Within HSE06@PBE, double perovskite Ba2YNbO6 is found to have a calculated minimum direct energy gap of 4.816 eV. Experiment gives it a band gap of 3.8 eV (powder, diffuse reflectance).

hexagonal ordered Sn0.5Si0.5O2 (P6_3mc) was studied in HSE03, where its calculated minimum direct energy gap equals 4.337 eV.

3C-SiC (F-43m) (+1.2% uniaxial strain along [001]) was studied in PBE0, where its calculated minimum direct energy gap equals 6.523 eV. Experimentally, unstrained SiC (3C, F-43m) has a smallest direct gap of 6.0 eV (298 K).

orthorhombic SnPtS2Se2 (Imm2) was studied in HSE06, where its calculated minimum direct energy gap equals 1.361 eV.